Computed values

Zr<sub>3</sub>CuAl<sub>3</sub>Sn<sub>2</sub> [P-62m] | HSE | calculated E<sub>g</sub>: 0.00 eV
NaRhS<sub>2</sub> [P-3m1] | r2SCANh | calculated E<sub>g</sub>: 1.93 eV
Ga2AlN2P [P3m1], +2% biaxial strain in the (11-20) plane | r²SCAN | calculated E<sub>g</sub>: 0.00 eV
CdZn<sub>3</sub>O<sub>4</sub> [R3m] | TPSS | calculated E<sub>g</sub>: 0.16 eV; vs observed: CdZn3O4 (alloy, P63mc): band gap = 2.46 eV (film, near-band-edge luminescence)
RbBe<sub>2</sub>F<sub>5</sub> [C2], [001], [010] shear strain component = +6.75% | HISS | calculated E<sub>g</sub>: 10.49 eV
Pt<sub>4</sub>CuAl<sub>3</sub> [P4/mmm] | HSE | calculated E<sub>g</sub>: 0.00 eV
MoTe2 [P-6m2] | HSE | calculated E<sub>g</sub>: 1.27 eV; vs observed: MoTe2 (phase not stated): band gap = 1.0 eV (approximate)
alpha-WO<sub>3</sub> [P4/ncc], -1% (001) biaxial strain | HSE | calculated E<sub>g</sub>: 2.32 eV; vs observed: WO3 (P21/c): band gap = 2.6 eV (n-type)
Ba<sub>3</sub>OTe<sub>2</sub> [P-3m1] | DD-RSH-CAM | calculated E<sub>g</sub>: 2.35 eV
Ti<sub>3</sub>RuAl<sub>3</sub>Sn<sub>2</sub> [P-62m] | HSE | calculated E<sub>g</sub>: 0.00 eV
Na<sub>4</sub>Br<sub>3</sub>I [I-42m] | B1WC | calculated E<sub>g</sub>: 4.99 eV
NaLi5Cl3Br3 [P1] | HSE | calculated E<sub>g</sub>: 6.06 eV
CsAuMgTe<sub>2</sub> [Cmme], +1.5% (010) biaxial strain | RS-DDH | calculated E<sub>g</sub>: 3.24 eV
InAl3PAs3 [Pmm2] | GW (G0W0@PBEsol) | calculated E<sub>g</sub>: 1.77 eV
RbMgAgTe2 [I-4m2], -1% uniaxial strain along [001] | DD-r2SCANH | calculated E<sub>g</sub>: 2.98 eV
InAl<sub>2</sub>NAs<sub>2</sub> [Imm2] | LAK | calculated E<sub>g</sub>: 0.86 eV
CoAl<sub>5</sub> [Pmmm] | HSE | calculated E<sub>g</sub>: 0.00 eV
Tl<sub>3</sub>ClBr<sub>2</sub> [Immm] | BEEF-vdW | calculated E<sub>g</sub>: 2.70 eV
Al<sub>2</sub>O<sub>3</sub> [R3m], -1.2% (10-10) biaxial strain | HSE | calculated E<sub>g</sub>: 6.15 eV; vs observed: unstrained Al2O3 (phase not stated): band gap = 8.7 eV (approximate value)
K2SnHfSe4 [P2/m] | LDA (remark: doubtful: the gap is so narrow that the bands may be crossed or inverted) | calculated E<sub>g</sub>: 0.03 eV
Ga3Al2N5 [I-4m2] | GGA-PBEsol | calculated E<sub>g</sub>: 2.43 eV; vs observed: Al0.4Ga0.6N (alloy, wurtzite, P63mc): band gap = 4.22 eV (film, 295 K, optical transmission)
MgO [Fm-3m] | DSH | calculated E<sub>g</sub>: 8.28 eV; vs observed: band gap = 7.83 eV
SrPtGe<sub>3</sub> [I4mm], same cell size and shape as SrNiGe<sub>3</sub> | HSE | calculated E<sub>g</sub>: 0.00 eV; vs observed: unstrained SrPtGe3 (BaNiSn3 type, I4mm): band gap = 0 eV (a metal, no gap)
Ba10CaLa [I4/mmm], -2% biaxial strain in the (100) plane | GGA-PBEsol | calculated E<sub>g</sub>: 0.00 eV